Calculated properties

| formula | space group | system | theory | remark | result | lab value |
|---|---|---|---|---|---|---|
| SnSi3O8 | C2, monoclinic | (001) biaxial strain, ε = +4.5% | DFT (PBEsol) | doubtful: the cells may differ in a second way, such as a distortion that only some of them made, so their differences needn't come from the stated change | hole mass (harmonic mean over directions) 3.680 m_e; energy relative to the unstrained cell 2.371 meV/atom | - |
| Cu2ZnGeS3Te | P1, triclinic | 6 GPa | DFT (r2SCAN) | - | volume 19.1 Å³ per atom | - |
| Ni6AlTe2 | I4mm | - | PET-OMat-S (machine-learned potential) | - | volume 14.6 Å³ per atom | - |
| iron arsenide Fe3As | Pm-3m, cubic | - | hybrid DFT (HSE06) | - | lowest optical phonon at the zone centre (negative if imaginary) 184.9 cm⁻¹ | - |
| Mn-Fe-Ni compound MnFe5Ni2 | Pmmm, orthorhombic | - | MACE-MPA-0 (machine-learned potential) | - | volume 11.8 Å³ per atom | - |
| HfMoSi | P-62m | - | hybrid DFT (HSE06) | - | density of states within about 0.2 eV of the Fermi level 0.710 states/eV per atom | - |
| erbium copper germanide ErCuGe | P63/mmc, hexagonal | - | DFT (r2SCAN) | - | formation energy -0.85 eV per atom | - |
| Fe5Al2 | R-3m | - | SevenNet-0 (machine-learned potential) | - | volume 12.0 Å³ per atom | - |
| Hf-Mn-Fe compound Hf2Mn3Fe | R-3m, rhombohedral | - | PET-OMat-S (machine-learned potential) | - | formation energy -0.30 eV per atom | - |
| plutonium silicide PuSi3 | P4/mmm, tetragonal | - | PBEsol+SOC | - | magnetic moment 0.00 μB per atom | - |
| cesium lithium zirconium fluoride CsLiZrF6 | P312, trigonal | (0001) in-plane biaxial strain of +3%, no out-of-plane cell relaxation | evGW0@r2SCAN | - | computed band gap 11.08 eV | - |
| lithium tin telluride Li2SnTe3 | Cm, monoclinic | chemically ordered, Cm | DFT (PBEsol) | doubtful: the gap is so narrow that the bands may be inverted | hole mass (harmonic mean over directions) 0.334 m_e | - |
| CrPtPdNi | P2/m | +1.6% biaxial strain in the (010) plane, other dimensions held | DFT (PBEsol) | - | magnetic moment 0.00 μB per atom | - |
| Co-Pd-Ni compound Co5Pd4Ni | P3m1, trigonal | - | PET-OMat-S (machine-learned potential) | - | elastic constant C44 58.63 GPa; Poisson's ratio (Hill average) 0.323; longitudinal speed of sound in a polycrystal 5.198 km/s; transverse speed of sound in a polycrystal 2.660 km/s; elastic Debye temperature 378.6 K | - |
| lutetium gallium oxide LuGaO3 | Imma, orthorhombic | - | HSE03 | - | computed band gap 5.06 eV | - |
| Ni-Mg compound Ni7Mg | Fm-3m, cubic | (001) biaxial strain, ε = -1% | DFT (PBEsol) | - | density of states within about 0.2 eV of the Fermi level 1.258 states/eV per atom; spin polarisation near the Fermi level -62.73 %; largest spin moment on one atom 0.440 μB; magnetocrystalline anisotropy (positive for an easy axis) -0.005 meV/atom; magnetocrystalline anisotropy per volume (positive for an easy axis) -0.068 MJ/m³; orbital moment of the most magnetic element 0.031 μB | - |
| BAl2P2As | P3m1, trigonal | - | DFT (PBEsol) | - | hole mass (harmonic mean over directions) 0.318 m_e | - |
| CsBrF6 | R-3m, rhombohedral | - | PET-MAD-S 1.6 (machine-learned potential) | - | shear modulus (Hill average) 6.39 GPa; Young's modulus (Hill average) 16.81 GPa; elastic constant C11 31.67 GPa; elastic constant C12 10.91 GPa; elastic constant C13 4.46 GPa; elastic constant C33 33.01 GPa | - |
| lead tin selenide Pb4SnSe5 | R-3m, rhombohedral | - | DFT (r2SCAN) | - | formation energy -0.63 eV per atom | - |
| titanium telluride Ti3Te4 | C2/m, monoclinic | 4.5 GPa | DFT (PBEsol) | - | volume 21.7 Å³ per atom | - |
| titanium selenide Ti2Se3 | R-3m, rhombohedral | [11-20] axis strained uniaxially by -1% | r2SCAN+rVV10 | - | volume 20.4 Å³ per atom | - |
| UIn3 | Pm-3m | - | hybrid DFT (HSE06) | - | computed band gap 0.00 eV | band gap = 0 eV (a metal, no gap) |
| AuCu2Sn4 | C2/m | - | r2SCAN+SOC | doubtful: it includes the strain energy of another functional's geometry | formation energy 0.02 eV per atom | - |
| In5Al3P4Sb4 | R3m | -0.8% biaxial strain in the (0001) plane | DFT (r2SCAN) | - | volume 27.8 Å³ per atom | - |